Calculated properties

Experiment gives Pd3Si (Pnma) a formation enthalpy of -253 kJ/mol, or -0.655 eV/atom (298 K). Calculations on Fe3C-type Pd<sub>3</sub>Si with MS2 yield an energy of formation of -0.56 eV/atom.
When BiTeCl (P63mc) is measured, a = 4.245, c = 12.399 Å (hexagonal layered low-pressure phase, single crystal, single-crystal XRD). With r2SCANh, we obtain for bismuth tellurium chloride (BiTeCl) (P6<sub>3</sub>mc) a lattice constant a of 4.281 Å and a lattice constant c of 13.080 Å.